compound & symmetry & case & functional & calculated band gap [eV] & experimental value \\
\hline
MoP2 & Cmc21 & - & HSE06 & 0.00 & band gap 0 eV (orthorhombic Cmc21, metallic, no gap) \\
TiCu3 & P63/mmc & (0001) surface, 8.3 Å film & HSE06 & 0.00 & - \\
Hf$_4$TiVN$_4$ & Cm & - & HSE06 & 0.00 & - \\
CuAgNb$_2$O$_6$ & P2$_1$ & - & r2SCAN & 0.79 & - \\
CoPdNi$_3$(010) slab & Cm & 7.6 Å thick film & HSE06 & 0.00 & - \\
Sr2Ag3In6 & P-62m & (10-10) surface, 14.6 Å film & HSE06 & 0.00 & - \\
Cs$_2$BaCd$_2$Te$_4$(010) slab & C2/m & 4.7 Å thick film & r2SCAN & 2.38 & - \\
AgCu$_5$(010) slab & Cmmm & 5.5 Å thick film & LDA & 0.00 & - \\
Sc$_3$Rh$_2$Al(110) slab & P4/mmm & 6.8 Å thick film & HISS & 0.00 & - \\
Hf$_4$C$_2$AsS(11$\bar{2}$0) slab & P$\bar{6}$m2 & 8.4 Å thick film & r²SCAN+SOC & 0.00 & - \\
CaIrGaAl(001) slab & C2/m & 14.2 Å thick film & vdW-DF-cx & 0.00 & - \\
Heusler GdPd$_2$In(110) slab & - & 9.5 Å thick film & r2SCAN & 0.00 & - \\
BeCN2 & I-42d & - & HSE06 & 5.89 & - \\
SrTiN2 & P4/nmm & - & HSE12+SOC & 2.36 & band gap 1.63 eV (polycrystal, optical absorption edge) \\
PtIn$_2$ & Fm$\bar{3}$m & - & HSE06 & 0.00 & - \\
GaAl4As2Sb3 & I-4m2 & (100) surface, 4.2 Å film & r2SCAN & 1.36 & - \\